Calculated properties

Formula; Symmetry; Method; Remark; Result; lab value
orthorhombic Ni4B3; Pnma; optB88-vdW//rev-vdW-DF2; not checked against measurements; heat of formation -0.23 eV atom⁻¹; formation enthalpy = -179.1 kJ/mol (orthorhombic, 298 K)
hexagonal V2AlC; P63/mmc; RPBE on r2SCAN geometries; -; heat of formation (against diamond) -0.56 eV atom⁻¹; -
Nb4N3; I4/mmm; r2SCAN meta-GGA; -; heat of formation -1.13 eV atom⁻¹; -
rhombohedral Nb6Zn7; R-3m; optB88-vdW//rev-vdW-DF2; not checked against measurements; heat of formation -0.13 eV atom⁻¹; -
tetragonal MoSi2; -; r2SCAN+rVV10//rev-vdW-DF2; -; heat of formation -0.49 eV atom⁻¹; formation enthalpy = -137 kJ/mol, or -0.474 eV per atom (give or take 0.016, at 298 K, by combustion calorimetry)
rhombohedral Pd15P2; R-3; rev-vdW-DF2; "not checked against measurements; counts from a falsely ferromagnetic state of an element"; heat of formation (from solid Pd and black phosphorus) -0.24 eV atom⁻¹; -
Mo8P5; Pm; rev-vdW-DF2; not checked against measurements; heat of formation (from solid Mo and black phosphorus) -0.50 eV atom⁻¹; -
hexagonal VSi2; P6222; PBEsol on rescaled r2SCAN geometries; -; heat of formation -0.59 eV atom⁻¹; formation enthalpy = -125.52 kJ/mol (298 K)
Rh7B3; P63mc; optB88-vdW//rev-vdW-DF2; not checked against measurements; heat of formation -0.21 eV atom⁻¹; -
TiAl2; I41/amd; r2SCAN+rVV10//rev-vdW-DF2; -; heat of formation -0.48 eV atom⁻¹; -
Pd8Al21; I41/a; optB88-vdW//rev-vdW-DF2; counts from a falsely ferromagnetic state of an element; heat of formation -0.56 eV atom⁻¹; -
β-ZrSi; Cmcm; rev-vdW-DF2; -; heat of formation -0.93 eV atom⁻¹; ZrSi (orthorhombic): formation enthalpy = -35.4 kcal/mol